- zinc-blende mercury(II) sulfide, P substitutional on S, 1 in 16: DFT-HSE06 computed widest gap near the Fermi level 0.311 eV, computed gap between filled and empty levels 0.000 eV; vs lab value: HgS (F-43m): optical gap 0.54 eV (film, absorption edge from transmission and reflection)
- Ag3GaSr [I4mm, No. 107]: HISS computed band gap 0.0 eV
- CaO5TeZn [C2/c, No. 15], neutral antisite Zn on the Te sublattice, 32-atom cell: DD-r2SCANH (remark: doubtful) computed widest gap near the Fermi level 1.617 eV
- Pd13Te3 [Fd-3m]: r2SCAN+SOC density of states within about 0.4 eV of the Fermi level 0.586 states/eV per atom
- C4NbScZr2 [Imma, No. 74]: DFT-HSE06 volume 12 Å³/atom
- Cu3Ni [P-6m2, No. 187], (11-20)-oriented surface, 7.5 Å film: DFT (LDA) net magnetic moment 0.1 μB/atom
- Sr3Ti2SnO9 [P-3m1]: HISS computed widest gap near the Fermi level 4.912 eV, computed gap between filled and empty levels 4.912 eV
- Hf4Rh5Sc [P4/mmm, No. 123]: DFT-PBEsol volume 17 Å³/atom